{"formula": "hafnium iron nickel silicide (HfFeNiSi2)", "sg": "I-4m2", "case": "-1.6% strain applied along the [001] axis", "xc": "r2SCAN meta-GGA", "remark": "without LO-TO splitting", "highest zone-center phonon [cm-1]": 549}
{"formula": "Rh5Ni intermetallic", "sg": "P4/mmm", "case": "-2% strain applied along the [001] axis", "xc": "HSE06 hybrid DFT", "remark": "without LO-TO splitting", "highest zone-center phonon [cm-1]": 286}
{"formula": "BaCdOPo", "sg": "P63mc", "case": "+1.5% biaxial strain in the (10-10) plane", "xc": "r2SCAN meta-GGA", "remark": "without LO-TO splitting", "highest zone-center phonon [cm-1]": 486}
{"formula": "RuPdInGa intermetallic", "sg": "Pmmm", "xc": "BEEF-vdW", "remark": "without LO-TO splitting", "highest zone-center phonon [cm-1]": 217}
{"formula": "yttrium chromium fluoride (YCrF6)", "sg": "R-3", "case": "under biaxial strain of -1.5% in the (0001) plane", "xc": "PET-OMat-S (machine-learned potential)", "remark": "without LO-TO splitting", "highest zone-center phonon [cm-1]": 605}
{"formula": "lanthanum nitride (La2N)", "sg": "P4/mmm", "xc": "DFT-LDA", "remark": "without LO-TO splitting", "highest zone-center phonon [cm-1]": 273}
{"formula": "In5As4Sb", "sg": "I-4", "case": "[001]–[110] shear strain: +3.6%", "xc": "GFN1-xTB (tight binding)", "remark": "without LO-TO splitting", "highest zone-center phonon [cm-1]": 228}
{"formula": "CdI2-type vanadium(II) iodide", "case": "-1.5% strain applied along the [1-100] axis", "xc": "HSE06+D3", "remark": "without LO-TO splitting", "highest zone-center phonon [cm-1]": 215}
{"formula": "sodium fluoride (NaF)", "sg": "I4/mmm", "xc": "DFT-LDA", "remark": "without LO-TO splitting", "highest zone-center phonon [cm-1]": 330, "experimental value": "NaF (Fm-3m): highest zone-centre phonon = 250.5 cm⁻¹"}
{"formula": "LaReSi2", "sg": "Cmcm", "case": "on the lattice of LaMnSi2", "xc": "DFT (PBEsol)", "remark": "without LO-TO splitting", "highest zone-center phonon [cm-1]": 424}
{"formula": "C", "sg": "Fd-3m", "case": "-3% biaxial strain in the (110) plane", "xc": "DFT (PBEsol)", "remark": "without LO-TO splitting", "highest zone-center phonon [cm-1]": 1420, "experimental value": "unstrained C (diamond, Fd-3m): highest zone-centre phonon = 1332 cm⁻¹ (single crystal, Raman)"}
{"formula": "MgHfZnGa intermetallic", "sg": "Pmmm", "case": "+2.25% (010) biaxial strain, out-of-plane dimension fixed", "xc": "MACE-MPA-0 (machine-learned potential)", "remark": "without LO-TO splitting", "highest zone-center phonon [cm-1]": 232}
{"formula": "radium titanium oxide (RaTiO3)", "sg": "Pm-3m", "xc": "DFT (PBEsol)", "remark": "without LO-TO splitting", "highest zone-center phonon [cm-1]": 440}
{"formula": "Cs5AgBr4", "sg": "I4/mmm", "xc": "r²SCAN+D4", "remark": "without LO-TO splitting", "highest zone-center phonon [cm-1]": 92}
{"formula": "rhodium germanide (RhGe2)", "sg": "I4/mcm", "xc": "r2SCAN meta-GGA", "remark": "without LO-TO splitting", "highest zone-center phonon [cm-1]": 271}
{"formula": "barium lithium oxide (Ba2LiO3)", "sg": "Immm", "xc": "MACE-MPA-0 (machine-learned potential)", "remark": "without LO-TO splitting", "highest zone-center phonon [cm-1]": 430}
{"formula": "NbAuIn2", "sg": "P4/mmm", "xc": "HSE06 hybrid DFT", "remark": "without LO-TO splitting", "highest zone-center phonon [cm-1]": 197}
{"formula": "gallium aluminum sulfide (Ga7AlS8)", "sg": "P3m1", "case": "+1% strain applied along the [11-20] axis", "xc": "r²SCAN+D3(BJ)", "remark": "without LO-TO splitting", "highest zone-center phonon [cm-1]": 463}
{"formula": "LaAuGa2", "sg": "R-3m", "case": "+3% biaxial strain in the (0001) plane", "xc": "HSE06 hybrid DFT", "remark": "without LO-TO splitting", "highest zone-center phonon [cm-1]": 162}
{"formula": "β-gold monoselenide", "case": "+1.5% [001] uniaxial strain, lateral dimensions fixed", "xc": "r²SCAN+D3(BJ)", "remark": "without LO-TO splitting", "highest zone-center phonon [cm-1]": 228}
{"formula": "nickel tin germanide (NiSnGe)", "sg": "F-43m", "xc": "DFT (PBEsol)", "remark": "without LO-TO splitting", "highest zone-center phonon [cm-1]": 189}
{"formula": "calcium nickel manganese germanide (CaNiMnGe2)", "sg": "I-4m2", "xc": "r2SCAN meta-GGA", "remark": "without LO-TO splitting", "highest zone-center phonon [cm-1]": 274}
{"formula": "Ge5Si3", "sg": "Cm", "xc": "Tersoff (force field)", "remark": "without LO-TO splitting", "highest zone-center phonon [cm-1]": 443}
{"formula": "tI16-B2CO", "case": "external pressure of 5 GPa", "xc": "r2SCAN meta-GGA", "remark": "without LO-TO splitting", "highest zone-center phonon [cm-1]": 1245}
{"formula": "Co4FeNi3 intermetallic", "sg": "Im-3m", "xc": "r2SCAN meta-GGA", "remark": "without LO-TO splitting", "highest zone-center phonon [cm-1]": 301}
{"formula": "potassium calcium tin sulfide (K2CaSn2S4)", "sg": "C2/m", "xc": "DFT (PBEsol)", "remark": "without LO-TO splitting", "highest zone-center phonon [cm-1]": 311}
{"formula": "VSnSSe3", "sg": "Cm", "case": "using the ZrSnSSe3 cell parameters", "xc": "r²SCAN+D3(BJ)", "remark": "doubtful: the cells may differ in a second way, such as a distortion that only some of them made, so their differences needn't come from the stated change; without LO-TO splitting", "highest zone-center phonon [cm-1]": 329}
{"formula": "Pt9Al2Ga intermetallic", "sg": "P-3m1", "xc": "r2SCAN meta-GGA", "remark": "without LO-TO splitting", "highest zone-center phonon [cm-1]": 235}
{"formula": "SrMgPt2Sn intermetallic", "sg": "I-4m2", "xc": "GAM", "remark": "without LO-TO splitting", "highest zone-center phonon [cm-1]": 225}
{"formula": "calcium aluminum nitride (Ca3AlN3)", "sg": "P4/mmm", "case": "-1% strain applied along the [001] axis", "xc": "r2SCAN meta-GGA", "remark": "without LO-TO splitting", "highest zone-center phonon [cm-1]": 989}
{"formula": "titanium tungsten vanadium carbide (TiWVC3)", "sg": "P3m1", "case": "under biaxial strain of +1% in the (10-10) plane", "xc": "DFT (PBEsol)", "remark": "without LO-TO splitting", "highest zone-center phonon [cm-1]": 676}
{"formula": "ZrRhPdPt intermetallic", "sg": "Pmmm", "xc": "DFT (PBEsol)", "remark": "without LO-TO splitting", "highest zone-center phonon [cm-1]": 209}